DFT results

crystal, space group, functional, average volume per atom [Å³/atom], expt.
C14H8S4, P2/c, r2SCAN+rVV10, 12.0, -
orthorhombic Fr2 Pt3 S4, #69, r2SCAN+rVV10, 27.1, -
orthorhombic Al1 La1 Si1 Zn2, #44, r²SCAN, 19.1, -
monoclinic Ga3 Si2 Y2, #12, r²SCAN, 19.2, -
orthorhombic Ge4 Pd4 Tm3, #71, r²SCAN, 18.1, volume 18.25 Å³/atom (diffraction)
orthorhombic Cl2 Na1 O4 Sb3, #38, r²SCAN, 17.0, -
monoclinic Br3 Cu1 Li1 Na1, #11, r²SCAN, 23.8, -
rhombohedral Mo3 V4, #166, r²SCAN, 14.2, -
K2Mg2Be3F12, P213, r²SCAN, 12.6, volume 12.67 Å³/atom (diffraction)
rhombohedral Au1 Ca3 Zn8, #160, r²SCAN, 18.1, -
cubic Fe4 Pt1 Rh1, #216, r²SCAN, 12.8, -
rhombohedral B2 Ir1 O6 Rh1, #148, r²SCAN, 9.1, -
cubic Bi3 Sc4, #220, r2SCAN+rVV10, 24.9, -
monoclinic Cs2 F5 Rb3, #12, r²SCAN, 24.6, -
monoclinic thulium(III) iodide (TmI3), #12, r2SCAN+rVV10, 41.2, -
orthorhombic H10 N2 O6 P2, #56, r2SCAN+rVV10, 9.3, "volume 9.74 Å³/atom (210 K, diffraction)"
monoclinic Ni1 Pd1 Sn2 Zr2, #6, r²SCAN, 20.2, -
monoclinic Mg5 Ni3, #15, r²SCAN, 16.0, -
PbEu2I6, R-3m, r2SCAN+rVV10, 43.1, -
monoclinic Cs2 I6 K3 Rb1, #12, r2SCAN+rVV10, 48.2, -
tetragonal Cs2 F4 Pb1, #139, r²SCAN, 24.8, -
In2SnTe4, I-4, r2SCAN+rVV10, 35.3, -
orthorhombic Ag2 Ba1 O7 Pa2, #71, r²SCAN, 16.7, -
monoclinic Bi2 Ni1 O6 Sc1, #7, r2SCAN+U, 12.4, -
orthorhombic As1 Cs1 Li2, #59, r2SCAN+rVV10, 26.4, -
tetragonal Au1 Ba2 In4 Pt3, #115, r²SCAN, 25.0, -
ErZnTl, P63/mmc, r²SCAN, 22.2, -
orthorhombic Br5 Cs2 F1 Pb2, #38, r2SCAN+rVV10, 35.8, -
orthorhombic Nb3 Ru2 V1, #65, r²SCAN, 15.7, -
hexagonal Cu1 Ga3 Sn2 Y3, #189, r²SCAN, 21.9, -
monoclinic Ag1 O8 Re2 Tl1, #12, r2SCAN+rVV10, 15.9, -
monoclinic Cl6 Cu1 Sr2, #14, r2SCAN+U+rVV10, 24.3, -